r2SCAN predicts that Au₃Sn₃Si (#8) has an atomic volume of 23 Å³/atom.
PET-OMAD-S (machine-learned potential) gives Hf5Nb2N7 (C2/m) a bulk elastic modulus of 256 GPa.
PBE predicts that ordered Cd₀.₈Zn₀.₂S (#44) has a CBM effective mass of 0.13 m_0.
SCAN gives SrPb (Cmcm) (remark: doubtful: it includes the strain energy of another functional's geometry) a formation energy of -0.8 eV atom⁻¹.
LDA gives CoAgAl₂ (#123) (magnetic moments reversed on every other (100) plane) a N(E) within ~0.4 eV of E_F of 0.465 states/eV per atom, a maximum spin magnetic moment on a single atom of 0.000 Bohr magnetons and a relative energy (reference: run with ferromagnetic initial moments) of 1.82 meV per Co atom.
SevenNet-l3i5 (machine-learned potential) predicts that Ga6AlP3As4 (R3m) (+2% biaxial strain in the (0001) plane) has an atomic volume of 23 Å³/atom.
GW (G₀W₀@PBE) predicts that ordered Sc₀.₅Al₀.₅N (#166) has a calculated direct band gap of 3.879 eV.
r2SCAN gives GaGeSbTe₄ (#119) a N(E) within ~0.2 eV of E_F of 0.419 states/eV per atom.
PBE predicts that WMo7N8 (P-6m2) (remark: doubtful: the average over energy may be far from the value at the Fermi level itself, and can even change the other way) has a N(E) within ~0.4 eV of E_F of 0.394 states/eV per atom.
When unstrained Al (Fm-3m) is measured, the volume is 16.41 Å³/atom (diffraction). PBE gives aluminum (#225) (uniaxially strained by -1% along [111]) an atomic volume of 16 Å³/atom.
PBEsol predicts that MoRu₄ (#187) (-2% (0001) biaxial strain) has a N(E) within ~0.2 eV of E_F of 0.920 states/eV per atom, a strain-induced change in total energy of 24.50 meV per atom and a mean in-plane normal stress in the tension-positive convention of -14.61 GPa.
PET-OMat-S (machine-learned potential) predicts that Sc₃NTe₃ (#189) has an atomic volume of 25 Å³/atom.